First-principles data

Within DFT-LDA, WZr2 in Cmmm is found to have a density of states N(E) averaged over approximately EF ± 0.2 eV of 1.290 states/eV per atom.

CaMnSe3 in I4/m (+1.5% biaxial strain in the (110) plane) was studied in SevenNet-l3i5 (machine-learned potential) (remark: not the ground state; doubtful), where its energy difference ΔE with respect to the unstrained lattice equals 3.057 meV per atom and its direction-averaged in-plane stress σip (positive for tension) equals 1.397 GPa.

Within GGA-PBE, oP10-iron tetraboride (at 7.5 gigapascals) is found to have a cell volume per atom of 7.0 Å3/atom. Experiment gives FeB4 (Pnnm) at ambient pressure a volume of 7.28 Å³/atom (diffraction).

Within r²SCAN, AuIn in Pm-3m is found to have a cell volume per atom of 20.7 Å3/atom.

CrMnSe2 in Imm2 was studied in GGA-PBE, where its cell volume per atom equals 18.8 Å3/atom.

Within rigid-ion Morse (force field), SiO2 (silicon dioxide) in P6_422 (remark: without LO-TO splitting) is found to have a maximum zone-center phonon frequency (no LO-TO splitting) of 1077 cm-1. In experiments on SiO2 (rutile (stishovite), P42/mnm), the highest zone-centre phonon is 967 cm⁻¹ (Raman scattering).

CrHfN3Zr in Imm2 was studied in r²SCAN (remark: doubtful), where its density of states N(E) averaged over approximately EF ± 0.2 eV equals 0.416 states/eV per atom.

Within r²SCAN, Ge2MnO6Tl in C2/c is found to have a net spin moment of 0.40 Bohr magnetons per atom.

Al3BN4 in Pm (at 8 GPa) was studied in GGA-PBE, where its cell volume per atom equals 9.1 Å3/atom.

Within r2SCAN+rVV10, C2PbSi in P-4m2 is found to have a ΔEf of 0.68 eV per atom.

Within GGA-PBEsol, MoN2Nb in Imm2 is found to have a ΔEf of -0.98 eV per atom.

Within GGA-PBEsol, CrWMo2O12 in Imm2 is found to have a cell volume per atom of 13.8 Å3/atom.